{"formula": "Ca1 Cl1 F1", "sg": "#129", "case": "(001)-plane biaxial strain: +0.75%", "xc": "PBE", "atomic volume [Å³ per atom]": 17.7, "experiment": "unstrained Ca1 Cl1 F1 (P4/nmm): volume 17.23 Å³/atom (diffraction)"}
{"formula": "α-trisilicon tetranitride", "case": "ε_[0001] = +2.4%, uniaxial", "xc": "GFN1-xTB (tight binding)", "atomic volume [Å³ per atom]": 11.6, "experiment": "unstrained Si3N4 (P31c): volume 10.49 Å³/atom (diffraction)"}
{"formula": "silicon(IV) oxide", "sg": "#1", "case": "(001)-plane biaxial strain: -1%", "xc": "PBEsol", "lattice parameter a [Å]": 4.900, "b [Å]": 7.060, "unit cell dimension c [Å]": 7.194, "D_calc [g/cm³]": 1.935, "mean NN distance [Å]": 1.629, "minimum first-shell distance around Si [Å]": 1.617, "experiment": "unstrained SiO2 (α-tridymite, triclinic (pseudo-orthorhombic), P1): density 2.281 g/cm³"}
{"formula": "CoAgAl2", "sg": "P4/mmm", "case": "-3.6% biaxial strain in the (001) plane", "xc": "PET-OMat-S (machine-learned potential)", "lowest zone-centre optic mode frequency (negative when imaginary) [cm⁻¹]": 74.34}